Computed values

CsClF (I4/mmm); SevenNet-0 (machine-learned potential) (remark: without LO-TO splitting); highest zone-center phonon: 370 cm-1
ordered Sn₀.₆Si₀.₃Ge₀.₁ (R3m), under an applied pressure of 6 GPa; GFN1-xTB (tight binding) (remark: without LO-TO splitting); highest zone-center phonon: 417 cm-1
Bi₃Zr₄AsSe₄ (Cm); OFR2 (remark: doubtful: it includes the strain energy of another functional's geometry); formation energy: -0.94 eV/atom
MoP (Pnma); r2SCAN meta-GGA; transverse speed of sound in a polycrystal: 4.070 km/s; elastic Debye temperature: 551.2 K [observed: MoP (hexagonal WC-type, P-6m2): Debye temperature 573 K (single crystal, calorimetric, specific heat)]
ScGaAl2N4 (P-42m); DFT (PBEsol); bulk modulus: 180 GPa
tungsten vanadium carbide WVC₂ (P-6); r2SCAN meta-GGA; formation energy: -0.02 eV/atom
Sc5GaN6 (Pmmm); BLYP; computed smallest direct gap: 0.437 eV
BeO (beryllium monoxide) (F-43m); r2SCAN+D3(BJ); computed band gap: 7.77 eV [observed: BeO (P63mc): band gap 10.6 eV]
intermetallic MgSrAu₂Zn₂ (P-3m1); r2SCAN meta-GGA; density: 8.363 g/cm³; mean distance to the nearest neighbour: 2.781 Å; lattice constant a: 4.483 Å; lattice constant c: 7.262 Å; mean distance from the Sr site to its 14 nearest neighbours: 3.455 Å
francium potassium bromide FrK₄Br₅ (Immm); DFT (PBEsol); bulk modulus: 14 GPa
vanadium nitride V₃N (P6₃22); rMS-RPBEl; volume: 11.4 Å³/atom
copper zinc lead selenide Cu₂ZnPbSe₄ (I-4), under an applied pressure of 6 GPa; DFT (PBEsol); density of states within about 0.2 eV of the Fermi level: 0.235 states/eV per atom
tantalum selenide Ta₂Se₃ (P2₁/m), biaxially strained by -3% in the (010) plane; WC; density of states within about 0.2 eV of the Fermi level: 0.418 states/eV per atom
nickel germanide Ni₅Ge (C2/m); r2SCAN meta-GGA; volume: 10.9 Å³/atom
In₃P₂Sb (I-4m2), under an applied pressure of 3 GPa; r2SCAN+rVV10; volume: 27.1 Å³/atom
Hg3S2Te (R3m); PET-OMAD-S (machine-learned potential); formation energy: -0.14 eV/atom
Cr₂Se₃ (chromium sesquiselenide) (R-3c); AM05; density of states within about 0.2 eV of the Fermi level: 0.148 states/eV per atom; spin polarisation near the Fermi level: 99.31 %; largest spin moment on one atom: 3.063 μB [observed: Cr2Se3 (R-3): ordered moment 2.6 μB (for Cr, 6.5 K, quoted from the magnetic structure study of Adachi et al.)]
In₂MgSiO₆ (R3); WC; formation energy: -2.21 eV/atom
francium lithium mercury sulfide FrLiHgS₂ (I-4m2), shear strain of +0.75% between the [110] and [001] directions; PET-MAD-S 1.6+D3(BJ) (machine-learned potential); energy relative to the unstrained cell: 0.054 meV/atom; shear stress: 0.110 GPa
Al₄NSb₃ (I-42m), under uniaxial strain of +4.5% in the [110] direction; r2SCAN meta-GGA; mean transverse strain: -1.270 %
barium gold oxide Ba₅Au₂O₈ (I4/mmm); r2SCAN+rVV10; computed band gap: 1.60 eV
Al₂In₃P₃As₂ (Imm2), biaxially strained by +2% in the (001) plane; PET-MAD-S 1.6 (machine-learned potential); volume: 25.0 Å³/atom
intermetallic Cu₃Co (R-3m); TM (remark: doubtful: it includes the strain energy of another functional's geometry); formation energy: 0.15 eV/atom
intermetallic V₉Ti₂Re (Cmmm), biaxially strained by +1% in the (010) plane; HSE03; volume: 13.9 Å³/atom